[PET-OMat-S+D3(BJ) (machine-learned potential)] Be3B2O6 in P4_2/mnm, -2% axial strain in the [100] direction: energy relative to the unstrained cell = 2.038 meV/atom, uniaxial stress, positive in tension = -4.621 GPa
[PBE] MnO in I-4m2: density = 4.579 g/cm³, mean distance to the nearest neighbour = 2.032 Å, lattice constant a = 3.403 Å, lattice constant c = 4.444 Å, mean distance from the O site to its 4 nearest neighbours = 2.032 Å [lab value: MnO (manganosite, cubic, Fm-3m): density 5.364 g/cm³ (specific gravity)]
[optB88-vdW] hafnium tantalum carbide (HfTaC2) in R-3m: density of states within about 0.2 eV of the Fermi level = 0.281 states/eV per atom, mean Fermi velocity = 7.388 10⁵ m/s
[PBE] MgGeN2 in P3m1: shear modulus (Hill average) = 70.13 GPa, Young's modulus (Hill average) = 177.8 GPa, elastic constant C11 = 234.3 GPa, elastic constant C12 = 88.34 GPa, elastic constant C13 = 59.20 GPa, elastic constant C33 = 268.1 GPa
[PBEsol] titanium chromium cobalt antimonide (TiCrCo2Sb2) in R3m, under uniaxial strain of +1.5% in the [11-20] direction, other dimensions fixed: mean distance to the nearest neighbour = 2.478 Å, shortest distance from Cr to its first shell of neighbours = 2.474 Å, longest distance from Cr to its first shell of neighbours = 2.551 Å
[optB86b-vdW] anatase (TiO2) (remark: without LO-TO splitting): highest zone-center phonon = 616 cm-1 [lab value: highest zone-centre phonon 639 cm⁻¹ (anatase, powder, Raman)]
[r²SCAN] tantalum tungsten nitride (TaWN2) in P3m1, under uniaxial strain of +2% in the [0001] direction, other dimensions fixed: density of states within about 0.2 eV of the Fermi level = 0.785 states/eV per atom, mean Fermi velocity = 2.547 10⁵ m/s, energy relative to the unstrained cell = 8.554 meV/atom, uniaxial stress, positive in tension = 10.97 GPa
[GFN1-xTB (tight binding)] NbMoS3Se in P3m1, at p = 1.5 GPa (remark: doubtful: it relaxed to a cell whose proportions differ from the given one's by over 8%): density of states within about 0.2 eV of the Fermi level = 0.742 states/eV per atom
[PBEsol] potassium scandium titanium oxide (KScTi2O6) in I-42m: electron effective mass = 1.23 m_e
[PBE+D3(BJ)] bismuth telluride (Bi2Te3), ultrathin sheet, isotropic in-plane strain of +1%: energy relative to the unstrained cell = 1.517 meV/atom, mean in-plane stress, positive in tension = 0.720 N/m
[PBEsol] barium chromium antimonide (BaCrSb2) in I4/mmm, -2.25% axial strain in the [001] direction: lattice constant a = 4.345 Å, lattice constant c = 24.02 Å, density = 6.339 g/cm³, mean distance to the nearest neighbour = 2.981 Å, shortest distance from Cr to its first shell of neighbours = 2.688 Å, longest distance from Cr to its first shell of neighbours = 3.072 Å
[rev-vdW-DF2] In2PCl in P-6m2: volume = 33.8 Å³/atom
[PBEsol] gallium scandium aluminum oxide (Ga2ScAlO6) in P1, +0.5% (100) biaxial strain: lattice constant a = 6.152 Å, lattice constant b = 6.361 Å, lattice constant c = 6.685 Å, density = 4.711 g/cm³, mean distance to the nearest neighbour = 1.859 Å, shortest distance from Al to its first shell of neighbours = 1.766 Å
[PBEsol] calcium iron titanium oxide (CaFe2TiO6) in R3 (remark: doubtful): computed band gap = 0.63 eV
[PBE] Cd2SeS in Pmn2_1, +1.5% (001) biaxial strain: electron effective mass = 0.08 m_e
[PBE] intermetallic Ni2Cu in I4/mmm, +2% (001) biaxial strain: magnetic moment = 0.31 μB/atom